Crystal & Space group & Case & Functional & Remark & Result & experiment \\
\hline
tetragonal Al$_{2}$AsN & P$\bar{4}$m2 & - & PET-OMAD-S (machine-learned potential) & - & C$_{44}$ 64.98 GPa; Poisson's ratio (Hill) 0.293; Vickers hardness (empirical model) 8.239 GPa; isotropic aggregate V$_{P}$ 7.023 km s⁻¹; transverse sound velocity v$_{t}$ of the polycrystalline aggregate 3.799 km s⁻¹; elastic-constant Debye temperature T$_{D}$ 504.2 K & - \\
delafossite AgInO2 & R-3m & - & GW (G0W0@PBE) & - & calculated lowest direct band-gap energy E$_{dir}$ 1.968 eV & smallest direct gap 3.0 eV (3-layer polytype, powder, diffuse reflectance) \\
BN & - & sheet, +2% biaxial strain in its plane & DFT-LDA & - & CBM depth below vacuum 1.77 eV & - \\
orthorhombic AgMo & Cmmm & -0.8% equibiaxial strain in (001) & DFT-LDA & - & atomic volume 15.2 A^3/atom & - \\
Cd2ZnBr6 & P-3m1 & on the lattice of Cd2ZnCl6 & PBE+D3(BJ) & - & average nearest-neighbor distance 2.679 angstrom; mean bond length between the Br site and its 3 nearest neighbours 2.679 angstrom & - \\
tetragonal AlInP$_{2}$ & P$\bar{4}$m2 & uniaxial strain ∥ [001]: -1% & DFT (PBEsol) & - & orientationally averaged effective hole mass (harmonic average) 0.248 mₑ; energy difference ΔE with respect to the unstrained lattice 0.466 meV/atom; uniaxial tensile stress (negative in compression) -0.645 GPa & - \\
monoclinic I$_{2}$NbO & C2 & uniaxial strain ∥ [001]: -3% & MACE-MPA-0+D3(BJ) (machine-learned potential) & without LO-TO splitting & top zone-centre optical mode 491 1/cm & unstrained I2NbO (C2): highest zone-centre phonon 612 cm⁻¹ (Raman) \\
HfZrO4 & Pc & +1.5% biaxial strain in the (100) plane, other dimensions held & DFT (PBE) & - & average nearest-neighbor distance 2.097 angstrom; distance from oxygen to the closest atom in its first coordination shell 2.059 angstrom; largest O–ligand distance in the first coordination shell 2.355 angstrom & - \\